Ni<sub>2</sub>B in No. 140 by optB88-vdW => volume 8.8 A^3/atom; vs measured: volume 8.82 Å³/atom (diffraction)
monoclinic Sm<sub>2</sub>O<sub>3</sub> by revTPSS => volume 15.0 A^3/atom; vs measured: volume 14.97 Å³/atom (diffraction)
rock-salt ThN in No. 225 by revTPSS => volume 17.1 A^3/atom; vs measured: volume 17.07 Å³/atom (diffraction)
MnP-type PtGe in Pnma by LDA => volume 15.8 A^3/atom; vs measured: volume 16.14 Å³/atom (diffraction)
CeRh3 in Pm-3m by r2SCAN+D4 => volume 16.2 A^3/atom; vs measured: volume 16.28 Å³/atom (diffraction)
YNiSb in F-43m by r2SCAN+D3 => volume 20.8 A^3/atom; vs measured: volume 20.96 Å³/atom (diffraction)
diopside (CaMgSi2O6) in C2/c by HSE06+D3 => volume 10.7 A^3/atom; vs measured: volume 10.98 Å³/atom (diffraction)
NaB<sub>15</sub> in No. 74 by LDA => volume 7.6 A^3/atom; vs measured: volume 7.92 Å³/atom (diffraction)
KAg2SbS4 in I-42m by HSE06 => volume 26.3 A^3/atom; vs measured: volume 25.01 Å³/atom (diffraction)
CeSi in No. 62 by optB86b-vdW => volume 23.0 A^3/atom; vs measured: volume 24.42 Å³/atom (diffraction)
Ce<sub>3</sub>Ga<sub>3</sub>Ge<sub>2</sub>O<sub>10</sub>S<sub>3</sub> in No. 190 by r²SCAN => volume 15.7 A^3/atom
CsGeB<sub>3</sub>O<sub>7</sub> in No. 33 by RPBE => volume 15.8 A^3/atom; vs measured: volume 13.69 Å³/atom (293 K, diffraction)
YbIn3 in Pm-3m by vdW-DF3-opt2 => volume 24.4 A^3/atom; vs measured: volume 24.51 Å³/atom (diffraction)
lacunar spinel GaV<sub>4</sub>Se<sub>8</sub> in No. 216 by r2SCAN+D4 => volume 20.1 A^3/atom; vs measured: volume 20.02 Å³/atom (diffraction)
PbB<sub>4</sub>O<sub>7</sub> in No. 31 by MS2 => volume 8.5 A^3/atom; vs measured: volume 8.58 Å³/atom (293 K, diffraction)
Fe2GeO4 in Fd-3m by vdW-DF-cx => volume 10.4 A^3/atom; vs measured: volume 10.63 Å³/atom (diffraction)
Eu in No. 229 by rVV10 => volume 39.0 A^3/atom
Pb in No. 225 by r²SCAN => volume 31.2 A^3/atom; vs measured: volume 30.33 Å³/atom (diffraction)
stephanite (Ag<sub>5</sub>SbS<sub>4</sub>) by PBEsol => volume 19.8 A^3/atom; vs measured: volume 20.80 Å³/atom (diffraction)
Tl<sub>2</sub>Cu<sub>2</sub>SnS<sub>4</sub> in No. 72 by r²SCAN => volume 23.0 A^3/atom; vs measured: volume 22.58 Å³/atom (175 K, diffraction)
Au<sub>2</sub>HfAl in No. 225 by AM05 => volume 17.4 A^3/atom
Cs<sub>2</sub>In<sub>2</sub>(Te<sub>4</sub>O<sub>10</sub>)(TeO<sub>3</sub>)<sub>2</sub> in No. 2 by vdW-DF2 => volume 19.5 A^3/atom; vs measured: volume 17.95 Å³/atom (298 K, diffraction)
HgCr<sub>2</sub>Se<sub>4</sub> in No. 227 by PBE0 => volume 22.6 A^3/atom
TlBiS<sub>2</sub> in No. 166 by MS2 => volume 26.9 A^3/atom; vs measured: volume 26.59 Å³/atom (295 K, diffraction)
A15 Nb<sub>3</sub>Ir by RPBE => volume 17.5 A^3/atom; vs measured: volume 16.89 Å³/atom (diffraction)
hcp Ti by rVV10 => volume 17.4 A^3/atom; vs measured: volume 17.64 Å³/atom (diffraction)
VCo<sub>3</sub> in No. 194 by PBE => volume 10.8 A^3/atom; vs measured: VCo3 (P6/mmm): volume 11.21 Å³/atom (diffraction)
alpha-BeH<sub>2</sub> in No. 72 by PBEsol => volume 7.3 A^3/atom; vs measured: volume 8.09 Å³/atom (diffraction)
Co2Al5 in P63/mmc by rev-vdW-DF2 => volume 13.7 A^3/atom; vs measured: volume 13.67 Å³/atom (diffraction)
full-Heusler Ru<sub>2</sub>VGe by SCAN => volume 13.2 A^3/atom
ThCr2Si2-type BaPd2As2 in I4/mmm by vdW-DF-cx => volume 20.7 A^3/atom
zircon ErVO<sub>4</sub> by r2SCAN0 => volume 12.7 A^3/atom; vs measured: volume 13.17 Å³/atom (diffraction)